When a Zr atom (bonded to 7 O at 2.07 to 2.35 Å; 6.3 Å into the monoclinic ZrO2 from the interface) in a stack of layer of (001)-oriented m-ZrO₂ with an amorphous SiO₂ underlayer is calculated with PBEsol ΔSCF on HSE06 geometries (remark: atoms' shifts narrowly missed their lab check; one small model of the interface), the E_B(Zr 3d) − mean E_B(Zr 3d, monoclinic ZrO₂ interior) is 0.00 eV, the initial-state part of the Zr 3d shift (relative to the mean line inside the monoclinic ZrO2) is 0.01 eV and the final-state (screening) part of the Zr 3d shift (relative to the mean line inside the monoclinic ZrO2) is -0.01 eV.

When an O atom (bonded to 1 In and 2 Ga; 3.57 Å from the defect) at interstitial H (charge +1; as a hydroxyl; nearest metals Zn at 2.4 Å, Zn at 2.6 Å, In at 2.7 Å, In at 2.7 Å and In at 2.8 Å) in amorphous InGaZnO_x (In/Ga/Zn molar ratio 2/2/1) is calculated with HSE06 on r2SCAN geometries (remark: such values missed their lab check; a learned potential made the glass), the ¹⁷O quadrupole coupling constant (C_Q) is 5.71 MHz.

When V_C–V_Si in beta-SiC (global-minimum configuration found for each charge state) is calculated with DFT-r2SCAN (remark: not checked against measurements), the relaxation volume ΔV_rel of the -1 charge state, Fermi energy at the valence band edge is -1.1 Å3, the V_rel (q = -1, E_F = CBM) is -0.6 Å3, the (dE_f/dε_∥)_min over orientations, (001) biaxial strain, tension positive, q = -1, E_F = E_VBM is -30 meV/%, the (dE_f/dε_∥)_max over orientations, (001) biaxial strain, tension positive, q = -1, E_F = E_VBM is 46 meV/%, the dE_f/dε for uniaxial stress ∥ [110] (ε > 0 in tension, q = -1, E_F = E_VBM, min. over orientations) is -27 meV/% and the maximum strain derivative of the defect formation energy over orientations, uniaxial tension along [110], charge state -1, Fermi level at the VBM is 51 meV/%.

When an O atom (bonded to Mo) of intact adsorbed MoO2Cl2 on fluorine-terminated m-HfO₂(001) with a bridging F density of 7.6 nm⁻² (adsorbed at an areal density of 0.95/nm²) is calculated with r2SCAN on r2SCAN+rVV10 geometries (remark: one of several forms of this termination; the surface is metastable, as it has a lower form; partly dissociated, with a bond stretched by over 18%), the atoms-in-molecules (AIM) charge on O in the ground state is -0.69 e, the final-state partial charge on O from Bader analysis, including the charge of the core hole is -0.46 e and the adsorbate Bader electron gain in the core-hole state (overstates charge transfer) is 0.29.

When O1 Ti3 (No. 163) is calculated with rev-vdW-DF2, the cell volume per atom is 13.4 Å^3/atom. Experiment gives O1 Ti3 (P-31c) a volume of 13.72 Å³/atom (diffraction).

When an O atom (bonded to 4 In; 3.16 Å from the defect) at an O vacancy (charge +2; the missing O was bonded to 1 In and 3 Zn; nearest metals Zn at 2.2 Å, Zn at 2.6 Å, In at 2.7 Å, Zn at 2.7 Å and Zn at 3.3 Å) in amorphous InGaZnO_x (In/Ga/Zn molar ratio 3/1/1) is calculated with LAK on r2SCAN geometries (remark: such values missed their lab check; a learned potential made the glass), the ¹⁷O quadrupole coupling constant (C_Q) is -3.16 MHz.

We ran r2SCAN+rVV10 on Pt_3 cluster on TiN(111) with NH at 100% of the next-layer N sites (energetically preferred flat adsorption geometry) (remark: an idealized termination) and found that its shortest Pt-Pt distance in the cluster is 2.38 Å, its minimum distance to surface H atoms is 1.90 Å, its q_B(cluster) is -0.81 e, its cluster net spin magnetic moment from Hirshfeld analysis is 2.0 μB and its adhesion energy of the cluster to the support, without cluster relaxation energy (positive = attractive) is 3.05 eV.

When the gas-phase dissociative ionization e⁻ + GeH2Me2 → GeH2Me⁺ + CH3 + 2 e⁻ is calculated with PBE0-D3(BJ)//ωB97X-D3(BJ) (remark: not checked against measurements), the 0 K thermochemical threshold energy is 10.59 eV.

When Al_Si–Al_Si in diamond cubic Si (No. 227) (charge -1, spin 1/2, about D3d symmetry, nucleus: Si with 4 Si at 2.36 Å, 4.37 Å from the atom with the most spin, mean of 6 alike) is calculated with DD-PBE0 on HSE06 geometries (remark: the isotropic part lacks core polarization), the ²⁹Si isotropic hyperfine coupling constant is 1.38 MHz and the ²⁹Si anisotropic HFCC A_aniso (A∥ = A_iso + 2A_aniso) is -0.19 MHz.

When the gas-phase reaction Cu(hfac)(vtms) + H2O → Cu(OH)(vtms) + Hhfac (hfac: hexafluoroacetylacetonato, vtms: vinyltrimethylsilane) is calculated with PBE0-D3(BJ) (remark: not checked against measurements), the heat of reaction at 298 K (ΔH, negative if exothermic) is 126.1 kJ/mol and the reaction entropy change at 298 K, 1 bar is 49 J/(mol K).

When Ta single atom on pristine 1T-phase TiS₂ monolayer, free-standing is calculated with HSE06+rVV10 on r2SCAN+rVV10 geometries (remark: not checked against measurements; a trap on the path costs more to leave), the energy barrier for passing through the monolayer from the landing site is 0.47 eV.

We ran rev-vdW-DF2//r2SCAN+rVV10 on Br-adsorbed Ru(0001) (θ = 11.9 Br/nm², initially adsorbate-free surface) (0.76 nm² supercell) (remark: a rebuilt layer, which a real surface needn't reach; r2SCAN+rVV10 missed its lab check on level shifts) and found that its E_vac − E_F is 6.04 eV and its work-function difference, modified minus unmodified surface is 0.81 eV.